DFT-r2SCAN predicts that HgCd4SSe4 (R3m) (on the lattice of HgZn4SSe4) has an orientationally averaged effective hole mass (harmonic average) of 0.228 mₑ.

rVV10 gives monoclinic PtSeTe (C2/m) a density of states within about 0.2 eV of the Fermi energy of 0.386 states/eV per atom, a shear modulus (VRH average) of 27.57 GPa, a VRH Young's modulus of 70.22 GPa, a Poisson's ratio (Hill) of 0.273, a speed of sound (longitudinal, polycrystalline) of 3.124 km s⁻¹ and a speed of sound (shear waves, polycrystal) of 1.745 km s⁻¹.

PBEsol+DMFT gives orthorhombic ZnNi5 (Cmmm) (uniaxially strained by -1.5% along [100]) a highest long-lived on-site d-electron moment in the paramagnetic (PM) phase of 0.250 Bohr magnetons, a maximum equal-time d-shell moment of 1.012 Bohr magnetons and a quasi-particle mass in units of the bare band mass of 2.033.

DFT-PBEsol gives Co5Ir (P4/mmm) a net magnetic moment μ of 1.26 Bohr magnetons per atom.

rVV10 gives triclinic C8H14O6S2 (P-1) a cell volume per atom of 9.0 Å3/atom. In experiments on it, the volume is 9.25 Å³/atom (120 K, diffraction).

DFT-HSE06 gives Li2Ga2SiS6 (Cc) a density ρ of 2.706 g/cm^3, a nearest-neighbor distance averaged over all atoms of 2.244 Å, a lattice parameter along the a axis of 11.68 Å, a b-axis length of 7.122 Å, a cell length c of 11.61 Å and a lattice parameter β (conventional cell) of 108.2 degrees.

DFT-PBEsol gives V2OH2F2 (C2/c) (+2.4% shear strain between [010] and [001]) (remark: doubtful) an electron effective mass of 2.10 mₑ.

DFT-HSE06 predicts that tetragonal Sc2FeIr2CoAl2 (P-4m2) has a net magnetic moment μ of 0.16 Bohr magnetons per atom.

GFN1-xTB (tight binding) gives tetragonal Si5C3 (P-4m2) (in the Ge5C3 lattice) a density of states within about 0.2 eV of the Fermi energy of 0.449 states/eV per atom.

G0W0+BSE predicts that triclinic C7H10O5 (P1) has an E_b (lowest direct exciton) of 4.001 eV, an energy of the first bright exciton of 6.632 eV and a refractive index at 589 nm including excitonic effects of 1.553.

DFT-r2SCAN predicts that rhombohedral ordered In0.875Ga0.125P0.625Sb0.375 (R3m) ((0001) in-plane biaxial strain of +0.75%) has a cell volume per atom of 28.7 Å3/atom.

DFT-r2SCAN predicts that monoclinic KLiCdO2 (C2/m) has a cell volume per atom of 15.3 Å3/atom.

DFT-HSE06 predicts that monoclinic Pb2SnZnSe4 (Pm) has a computed direct band gap of 2.077 eV and a 50th-percentile optical transition energy of 4.690 eV.

GFN1-xTB (tight binding) gives tetragonal CdPb4Se5 (I4/mmm) ((110) in-plane biaxial strain of -1%) an E_strained − E_unstrained of 3.512 meV/atom and an average of the two in-plane principal stresses (tension taken as positive) of -2.181 GPa.

DFT-r2SCAN gives Sc2ZrIn (P4/mmm) an elastic stiffness coefficient c13 of 65.50 GPa, an elastic stiffness coefficient c33 of 91.96 GPa, an elastic stiffness coefficient c44 of 78.58 GPa, a Poisson's ratio (Hill) of 0.251, a speed of sound (longitudinal, polycrystalline) of 5.058 km s⁻¹ and a speed of sound (shear waves, polycrystal) of 2.918 km s⁻¹.

DFT-PBEsol predicts that Na2AlH5 (P4/mmm) (+3.6% biaxial strain in the (110) plane) has an electron effective mass of 0.43 mₑ.

HSE06+D3(BJ) gives triclinic C10H6Cl2AuI4N2 (P-1) ((001) in-plane biaxial strain of -3%) a cell volume per atom of 17.0 Å3/atom.

r²SCAN+SOC predicts that tetragonal Ba2RuMgN (P4/mmm) has a ΔE_f of -0.23 eV/atom.

DFT-r2SCAN predicts that rhombohedral ordered Ga0.375Al0.625P0.875As0.125 (R3m) ((0001) in-plane biaxial strain of -1.5%) has a cell volume per atom of 20.2 Å3/atom.

EAM (force field) predicts that Au4Ni (I4/mmm) has a cell volume per atom of 15.8 Å3/atom.

PET-OMat-S (machine-learned potential) predicts that orthorhombic Ti4NiCu3 (Pmm2) has a ΔE_f of -0.20 eV/atom.

r²SCANh gives trigonal Mg3Hg3Se4Te2 (P3m1) a cell volume per atom of 29.8 Å3/atom.

GLLB-SC predicts that rhombohedral Pb2CaB6O12 (R-3) ((0001) in-plane biaxial strain of -2.25%) has a computed VBM–CBM gap of 6.82 eV.

N12 gives tetragonal AuNi2VS4 (P-42m) (in the AgNi2VS4 lattice) a density of states within about 0.2 eV of the Fermi energy of 0.894 states/eV per atom, a spin polarization ratio near the Fermi energy of -35.72 % and a largest on-site spin moment of 0.422 Bohr magnetons.

DFT-HSE06 predicts that orthorhombic Au8In2SnPbSb4 (Cmmm) has a cell volume per atom of 23.4 Å3/atom.

optPBE-vdW predicts that BaLa2O2 (I4/mmm) (+3% biaxial strain in the (110) plane) has a density of states within about 0.2 eV of the Fermi energy of 1.033 states/eV per atom, an E_strained − E_unstrained of 10.35 meV/atom and an average of the two in-plane principal stresses (tension taken as positive) of 1.640 GPa.

DFT (LDA) predicts that wurtzite GaAs (P6_3mc) has a cell volume per atom of 22.1 Å3/atom. When GaAs (F-43m) is measured, the volume is 22.59 Å³/atom (diffraction).

TASK gives tetragonal RbMgP (P4/nmm) an electron effective mass of 0.42 mₑ.

CHGNet 0.3.0 (machine-learned potential) gives rhombohedral AlFeO3 (R3c) (remark: not the ground state) an elastic stiffness coefficient c44 of 71.04 GPa, a Poisson's ratio (Hill) of 0.294, a speed of sound (longitudinal, polycrystalline) of 7.481 km s⁻¹, a speed of sound (shear waves, polycrystal) of 4.044 km s⁻¹ and an elastic Debye temperature θ_D of 632.0 K.

r²SCAN+D3(BJ) predicts that trigonal HfTi2Te6 (P-31m) ((0001) in-plane biaxial strain of +2.4%) has a lattice parameter along the a axis of 6.828 Å, a cell length c of 6.504 Å, a density ρ of 6.575 g/cm^3, a nearest-neighbor distance averaged over all atoms of 2.808 Å, a distance from hafnium to the closest atom in its first coordination shell of 2.866 Å and a longest Hf–neighbour distance in the first coordination sphere of 2.866 Å.

PET-OMAD-S (machine-learned potential) predicts that Na2BeGeSb2 (P3m1) has a B_0 of 32 GPa.

mTASK predicts that Hf3SiC (Cmcm) (-0.8% biaxial strain in the (001) plane) has a density of states within about 0.2 eV of the Fermi energy of 0.426 states/eV per atom.